| compound | space group | case | method | remark | result | experiment |
|---|---|---|---|---|---|---|
| Al₃Cu | No. 221 | (111) slab, 4.5 Å thick | EAM (force field) | - | surface energy 1.06 J/m2 | - |
| rhombohedral germanium monotelluride | - | - | HSE06 | - | theoretical smallest direct gap 1.047 eV | - |
| tetragonal germania | - | - | HSE03 | - | theoretical smallest direct gap 3.238 eV | band gap 4.68 eV (rutile, 10 K, optical absorption) |
| CdYCsN₂ | No. 115 | - | MACE-MPA-0 (machine-learned potential) | - | shear modulus (Hill average) 18.36 GPa; Young's modulus (Hill average) 48.31 GPa; elastic constant C11 98.20 GPa; elastic constant C12 53.35 GPa; elastic constant C13 16.75 GPa; elastic constant C33 55.77 GPa | - |
| B1 cadmium(II) oxide | - | (001) slab, 14.1 Å thick | PBEsol | doubtful | work function 4.94 eV | - |
| AlGaIn₂As₄ | No. 111 | - | PBE | - | lattice constant a 5.948 Å; lattice constant c 5.983 Å | - |
| GaInN₂ | No. 156 | (11-20) slab, 6.7 Å thick | PBE+D4 | - | electron affinity 4.51 eV | - |
| rhombohedral molybdenum disulphide | - | two-dimensional (2D) nanosheet, thickness of 3 layers | LDA | doubtful | ionization energy 5.55 eV | MoS2 (2H monolayer, P63/mmc): ionisation energy 6.02 eV (monolayer, UPS) |
| Si₅Ge₂Sn₃ | No. 8 | - | RPBE | - | formation energy 0.13 eV/atom | - |
| gahnite (zinc aluminate) | - | - | HSE06@PBE | - | theoretical band gap 5.68 eV | - |
| MoSi₃C₄ | No. 156 | (11-20) slab, 7.7 Å thick | revPBE | - | work function 4.47 eV | - |
| Mg₃P₂ (magnesium phosphide) | No. 164 | (11-20) slab, 12.4 Å thick | PBEsol | - | ionization energy 4.31 eV | - |
| cadmium tin phosphide chalcopyrite | - | - | LDA | - | formation energy -0.07 eV/atom | formation enthalpy -89.8 kJ/mol, or -0.233 eV/atom |
| NiPdGeSi | No. 11 | neutral vacancy on the germanium sublattice (VGe), 32-atom simulation cell, with respect to the elemental phases | r²SCAN | doubtful: it includes the strain energy of another functional's geometry | formation energy 1.21 eV | - |
| Te (tellurium) | No. 221 | (001) slab, 9.6 Å thick | PBE | - | work function 4.44 eV | Te (P3121): work function 4.7 eV (contact potential) |
| AlBN₂ | No. 160 | (11-20) slab, 8.6 Å thick | PBEsol | - | theoretical band gap 2.43 eV | - |